DFT results

Pd₂PtTe₆ (space group C2/m, no. 12) / r2SCAN+rVV10 (remark: elastically unstable) / elastic tensor component C46: 12.6 GPa
Pd3Ag4Au2 (space group C2/m) / DFT (r2SCAN) / DOS at E_F: 0.24 per eV per atom
CsNa₂AlSb₂ (space group Ibam, no. 72) / r2SCAN+rVV10 / V_zz at the Cs nucleus: -11.0 ×10²¹ V/m² / η of the EFG at Cs: 0.62 / absolute value of the nuclear quadrupole coupling constant of cesium: 0.915 MHz / highest Cs NQR frequency: 0.188 MHz / V_zz at the Na nucleus: -1.49 ×10²¹ V/m² / η of the EFG at Na: 0.43
BaCeW₂N₆ (space group Amm2, no. 38) / DFT (r2SCAN) / effective mass of electrons along the crystallographic a axis: 0.17 m_e / electron effective mass along b: 0.20 m_e / electron effective mass along c: 7.5 m_e
LaAu₄Zn₉ (space group I4/mcm, no. 140) / DFT (r2SCAN) / real part of the dielectric constant at a wavelength of 633 nm: -12 / dielectric loss factor ε″ at 633 nm wavelength: 24
Ti4AuSnC2 (space group P-6m2) / DFT (r2SCAN) / net spin moment: 0.0 Bohr magnetons per atom
Sc5Si2Bi2 (space group Cmce) / DFT (r2SCAN) / real part of the dielectric constant at a wavelength of 633 nm: 4.2 / dielectric loss factor ε″ at 633 nm wavelength: 16
Li₆AgBr₈ (space group Fm-3m, no. 225) / DFT (r2SCAN) / Ag–Br nearest-neighbor distance: 2.75 Å / Li–Br nearest-neighbor distance: 2.75 Å
YSc2NiCu2Al3 (space group Amm2) / DFT (r2SCAN) / V_zz at the Y nucleus: 1.03 ×10²¹ V/m² / η of the EFG at Y: 0.21 / V_zz at the Sc nucleus: -0.96 ×10²¹ V/m² / η of the EFG at Sc: 0.87 / absolute value of the nuclear quadrupole coupling constant of scandium: 5.12 MHz / highest Sc NQR frequency: 1.01 MHz
MgSc2S4 (space group Fd-3m) / hybrid DFT (HSE06) / calculated direct band gap: 2.63 eV / calculated band gap including spin-orbit coupling: 2.60 eV [observed: band gap = 3.0 eV (powder, 300 K, optical)]
Li5Ce5Si4N12 (space group P-4b2) / DFT (r2SCAN) / volume: 13 Å3/atom
CuCoV₄O₁₂ (space group P1, no. 1) / r2SCAN+U / energy separation to the next valence band of the same spin: 0.01 eV
YScPt (space group P-62m, no. 189) / DFT (r2SCAN) / n(Y 4d) per atom summed over filled states: 2.1 / occupied Y 4d band center relative to the Fermi level: -1.99 eV / n(Sc 3d) per atom summed over filled states: 1.8 / occupied Sc 3d band center relative to the Fermi level: -1.86 eV / n(Pt 5d) per atom summed over filled states: 8.9 / occupied Pt 5d band center relative to the Fermi level: -3.65 eV
K₂Tl₂CdF₆ (space group C2/m, no. 12) / r2SCAN shifted to the HSE06 gap / RI (long-wavelength limit): 1.65 / ε_∞: 2.74 / refractive index at 589 nm: 1.69 / long-wavelength birefringence: 0.022 / Δn at 589 nm: 0.029 / reciprocal dispersive power: 28
RbLiThS₃ (space group Cmcm, no. 63) / r2SCAN+rVV10 / volume: 26 Å3/atom
La3RhAg (space group Cmcm) / DFT (r2SCAN) / colour parameter L*: 78 / CIELAB a*: 4 / colour coordinate b*: 6 / C* value in CIELAB color space: 8
PtTl₂ (space group I4/mcm, no. 140) / DFT (r2SCAN) / real part of the dielectric constant at a wavelength of 633 nm: -14 / dielectric loss factor ε″ at 633 nm wavelength: 17
BaPtBiAs (space group Cmcm, no. 63) / r2SCAN+rVV10 / absolute value of the nuclear quadrupole coupling constant of bismuth: 793 MHz / highest Bi NQR frequency: 132 MHz / V_zz at the As nucleus: -8.38 ×10²¹ V/m² / η of the EFG at As: 0.00 / absolute value of the nuclear quadrupole coupling constant of arsenic: 63.0 MHz / highest As NQR frequency: 31.5 MHz
AgCuPd₂F₈ (space group C2/m, no. 12) / r2SCAN+U / average atomic basin volume of silver from Bader analysis: 17.6 Å³ / average atomic basin volume of copper from Bader analysis: 9.1 Å³ / average atomic basin volume of palladium from Bader analysis: 15.2 Å³ / average atomic basin volume of fluorine from Bader analysis: 13.2 Å³
HfRhBi (space group F-43m) / DFT (r2SCAN) / volume: 22 Å3/atom
Zr4Co2In4Sn (space group P2/m) / DFT (r2SCAN) / largest local spin moment inside an integration sphere: 1.24 μ_B
Bi₂Cu₂InO₄Te₂ (space group I4/mmm, no. 139) / r2SCAN+rVV10 / V_zz at the Bi nucleus: -27.1 ×10²¹ V/m² / η of the EFG at Bi: 0.00 / absolute value of the nuclear quadrupole coupling constant of bismuth: 276 MHz / highest Bi NQR frequency: 46.1 MHz / V_zz at the Cu nucleus: 0.52 ×10²¹ V/m² / η of the EFG at Cu: 0.00
Li2Ti2Ir2GaSi (space group P-4m2) / DFT (r2SCAN) / average Bader charge of Li: 0.83 e / average Bader charge of Ti: 1.40 e / average Bader charge of Ir: -2.20 e / average Bader charge of Ga: -0.04 e / average Bader charge of Si: -0.01 e
SnBiAs₂ (space group R3m, no. 160) / r2SCAN+rVV10 / ΔH_f: 0.0 eV per atom